First-principles data

Experimentally, CuInS2 (I-42d) has a formation enthalpy of -222 kJ/mol, or -0.574 eV per atom (give or take 0.034, from 902 to 1,110 K, by Knudsen-cell mass spectrometry). r2SCAN+rVV10 gives CuAu-ordered CuInS2 in P-4m2 an E_f of -0.63 eV/atom. r²SCAN predicts that K2C2O5 in P21 has an E_f of -1.77 eV/atom. an optimally tuned hybrid (PBE-based) gives antimony selenoiodide in Pnma, no. 62 an optimally tuned short-range exact-exchange fraction of 33.2 % and a mean-square spread of the Wannier orbital chosen for optimal tuning of 2.89 Å². r2SCAN+U+rVV10 gives ClO3Sr2V in Pmmn, no. 59 an atomic volume of 15.7 Å^3/atom. PBE predicts that AlCrO2 in P2/c has an atomic volume of 10.5 Å^3/atom. PBE gives AsLi10Si2 in P-6m2, no. 187 an E_f of -0.33 eV/atom. r²SCAN gives F8PtSb in P-1, no. 2 a mass per unit volume of 5.28 g/cc, a formation energy ΔEcp relative to the most competing phases of 56 meV/atom and an atomization energy per atom of 3.45 eV/atom. r²SCAN gives MnNNi3 in Pm-3m, no. 221 an atomic volume of 10.6 Å^3/atom. r²SCAN predicts that H13Li5Ni2 in P4/mmm, no. 123 has an atomic volume of 8.1 Å^3/atom. r²SCAN predicts that cubic LaTiO3 in Pm-3m has a bulk elastic modulus of 200 GPa. r²SCAN predicts that Nd2Cd4Sb2As3 in R-3m has a mass per unit volume of 6.43 g/cc, a formation energy ΔEcp relative to the most competing phases of 53 meV/atom and a density of states at the Fermi energy of 0.20 per eV per atom. PBEsol+DMFT at 600 K with a fixed double counting predicts that dimanganese arsenide in P4/nmm, no. 129 (double counting: fixed, kelvin: 600) has a magnetic-ion PDOS normalized to the total DOS at the poorer DMFT gap edge (0 when the gap is absent or determined by a wide band) of 0.0 % and an average long-lived magnetic moment of the Mn atoms from DMFT of 3.3 μB. r²SCAN predicts that BaBiO6SbSr in F-43m, no. 216 has an atomic volume of 15.5 Å^3/atom. r²SCAN gives GdGePt in Pnma, no. 62 a maximum atomic magnetic moment μ_max of 7.06 μB, a magnetization of 0.00 T, an unsigned degree of spin polarisation at EF of 0.0 % and an energy advantage of parallel spin alignment over the best alternative arrangement of -7 meV per magnetic atom. r²SCAN gives B3CaSi in P4/mbm, no. 127 a net spin moment of 0.00 μB/atom. r²SCAN gives PbVO3 in P4mm a net spin moment of 0.00 μB/atom. r2SCAN+D3 gives CeCl4La3O4 in P4mm, no. 99 an E_f of -3.54 eV/atom. r²SCAN predicts that Cu2K2Te4Zr in P4_2/nnm, no. 134 has a net spin moment of 0.00 μB/atom. r²SCAN gives LaRuSi3 in I4mm a bulk elastic modulus of 120 GPa. r²SCAN gives HfIrBe in P-62m a mass per unit volume of 14.94 g/cc, a formation energy ΔEcp relative to the most competing phases of -79 meV/atom, an atomization energy per atom of 6.65 eV/atom and a density of states at the Fermi energy of 0.45 per eV per atom. Experiment gives Sb2O3 (phase not stated) a formation enthalpy of -699.2 kJ/mol (298 K). PBE predicts that antimony trioxide in P4_2/nmc, no. 137 has an E_f of -1.24 eV/atom. HSE06 gives thallium antimony telluride in R-3m, no. 166 a calculated smallest direct band-gap energy Eg,dir of 0.32 eV. r2SCAN+rVV10 predicts that Ba2BiH in I4/mmm, no. 139 has an E_f of -0.74 eV/atom. r²SCAN gives B4ReU in Pbam, no. 55 a mass per unit volume of 12.53 g/cc.